According to GW (G0W0@PBE), hafnium titanate (space group I4̄m2) (ε_[001] = +2%, uniaxial) has a theoretical band gap of 4.10 eV. Experiment gives HfTiO4 (orthorhombic, Pbcn) an optical gap of 3.42 eV (nanostructure, nanocrystalline sputtered film, allowed indirect transition, optical transmission).

At the HSE06@PBE level, Li₃PS₂Se₂ (space group Fmm2) (ε_[001] = -4.5%, uniaxial) shows a theoretical band gap of 2.56 eV.

According to HSE06@PBE, Ga2SeS (space group P-6m2) (-0.5% biaxial strain in the (0001) plane) has a theoretical band gap of 1.96 eV.

At the BLYP level, SrMnO3 (space group Pm-3m) (remark: not the ground state) shows a theoretical band gap of 0.00 eV. Measurements on SrMnO3 (4H hexagonal perovskite, P63/mmc) find a band gap of 2.5 eV (film, UV-Vis transmission).

At the GW (G0W0@PBEsol) level, cubic lithium antimonide shows a theoretical band gap of 1.31 eV. When it is measured, the band gap is 1.25 eV (β).

At the r2SCAN meta-GGA level, HfTi₂VSi₄ (space group Pmm2) shows a theoretical band gap of 0.00 eV.

At the HSE06@PBE level, Ba2ZrS4 (space group I4/mmm) (+1% biaxial strain in the (001) plane) shows a theoretical band gap of 1.62 eV.

According to GW (G0W0@PBE), InAlSb₂ (space group P4̄m2) (under biaxial strain of +1.5% in the (001) plane) has a theoretical band gap of 1.05 eV.

According to DFT (PBEsol), PbPS3 (space group P21/c) has a theoretical band gap of 2.10 eV. Experimentally, it has a band gap of 2.46 eV (monoclinic).

At the HSE06@PBE level, CsNaMgSe2 (space group P-4m2) shows a theoretical band gap of 2.31 eV.

According to HSE06@PBE, Pb2ZrHfO6 (space group Fm-3m) has a theoretical band gap of 3.51 eV.

According to DFT (PBE), W₃Hf₅Si₆Ge₂ (space group Pmm2) has a theoretical band gap of 0.00 eV.